First-principles data

VO<sub>2</sub> [No. 87], at a pressure of 15 GPa
functional: PBE
volume change: -11.71 %

Zr<sub>9</sub>Co<sub>2</sub>P<sub>4</sub> [No. 127]
functional: PBE
ΔE<sub>f</sub>: -0.98 eV per atom

ZrBrCl [No. 129]
functional: PET-OMat-S (machine-learned potential)
C<sub>44</sub>: 29.69 GPa

rock-salt ZrN [Fm-3m]
functional: r2SCAN
DOS near E<sub>F</sub> (about ±0.2 eV): 0.324 states/eV per atom
average electron speed at the Fermi level: 10.49 10⁵ m/s

FeNiB [No. 46], +2.4% [010] uniaxial strain
functional: r2SCAN
DOS near E<sub>F</sub> (about ±0.2 eV): 0.516 states/eV per atom
spin polarisation in the vicinity of the Fermi level: -59.17 %
maximum local spin moment: 2.465 μB

Fe8Co7Ni [P4/mmm], -1% biaxial strain in the (001) plane
functional: MACE-MPA-0 (machine-learned potential)
E<sub>strained</sub> − E<sub>unstrained</sub>: 1.828 meV per atom
average in-plane normal stress (+ tensile, − compressive): -2.455 GPa

Fe<sub>2</sub>Co<sub>2</sub>Pd<sub>3</sub>Ni [No. 10], -0.8% isotropic strain within the (001) plane
functional: PBE
cell length a: 4.550 Å
unit-cell parameter b: 2.623 Å
unit-cell edge length c: 8.753 Å
theoretical density: 9.795 g/cc
average nearest-neighbor distance ⟨d<sub>NN</sub>⟩: 2.571 Å
d<sub>min</sub>(Co–first shell): 2.541 Å

Ti<sub>3</sub>Se<sub>4</sub> [No. 12], +3% shear, axes [001] and [010]
functional: r2SCAN
computed bandgap energy: 0.00 eV
measured: unstrained Ti3Se4 (C2/m): band gap 0 eV (metallic, no gap)

Sn<sub>2</sub>GeC [No. 6]
functional: LAK
remark: doubtful: it includes the strain energy of another functional's geometry
ΔE<sub>f</sub>: 0.69 eV per atom

La<sub>2</sub>Ti<sub>2</sub>O<sub>7</sub> pyrochlore, (001) biaxial strain, ε<sub>∥</sub> = +2%, ε<sub>⊥</sub> = 0
functional: PBE
computed smallest direct gap: 2.688 eV
measured: unstrained La2Ti2O7 (monoclinic perovskite, P21): band gap 3.8 eV

Mo2SSe3 [P-3m1]
functional: GFN1-xTB (tight binding)
remark: doubtful: it relaxed to a cell whose proportions differ from the given one's by over 8%
hole conductivity effective mass (directional harmonic mean): 1.091 m₀

NbTi<sub>2</sub>W<sub>3</sub>N<sub>6</sub> [No. 156]
functional: SCAN
computed bandgap energy: 0.00 eV

NiAu<sub>4</sub> [No. 229], using the NiHg<sub>4</sub> cell parameters
functional: PBEsol
remark: doubtful
DOS near E<sub>F</sub> (about ±0.2 eV): 0.876 states/eV per atom

Pb<sub>2</sub>SnSe<sub>3</sub> [No. 139], at a pressure of 4 GPa
functional: PBEsol
volume change: -6.215 %

Ag<sub>2</sub>H [No. 164]
functional: PBEsol
volume per atom: 12.1 Å³/atom

Ge3ZrO8 [P-4m2]
functional: r2SCAN
computed smallest direct gap: 2.109 eV

AgV3O8 [P21/m]
functional: PBE+U
volume per atom: 13.2 Å³/atom

ordered InP<sub>0.5</sub>As<sub>0.5</sub> [No. 160], -2.4% isotropic strain within the (11-20) plane
functional: GFN1-xTB (tight binding)
volume per atom: 26.6 Å³/atom

InTaO<sub>4</sub> [No. 115]
functional: SevenNet-0 (machine-learned potential)
frequency of the lowest Γ-point optical mode (negative values denote imaginary frequencies): -78.95 cm-1

zinc-blende GaAs, -0.8% isotropic strain within the (001) plane
functional: PET-OMat-S (machine-learned potential)
remark: without LO-TO splitting
highest Γ-point phonon frequency: 255 cm-1
measured: unstrained GaAs (F-43m): highest zone-centre phonon 269.1 cm⁻¹ (polycrystal, 295 K, micro-Raman)

HfNbGe<sub>2</sub>Si<sub>2</sub> [No. 5], [010] axis strained by +1%, remaining dimensions unchanged
functional: PBE
DOS near E<sub>F</sub> (about ±0.2 eV): 0.294 states/eV per atom
E<sub>strained</sub> − E<sub>unstrained</sub>: 1.223 meV per atom
longitudinal stress in uniaxial tension (+) or compression (−): 2.455 GPa

Ge<sub>2</sub>Ga<sub>2</sub>Se<sub>5</sub> [No. 164]
functional: PET-OMAD-S (machine-learned potential)
remark: doubtful: it includes the strain energy of another functional's geometry
ΔE<sub>f</sub>: -0.35 eV per atom

Cr<sub>2</sub>Tl [No. 139]
functional: r2SCAN
volume per atom: 14.9 Å³/atom

SnSi4Ge5 [R3m], -0.8% uniaxial strain along [0001]
functional: PBEsol
volume per atom: 22.5 Å³/atom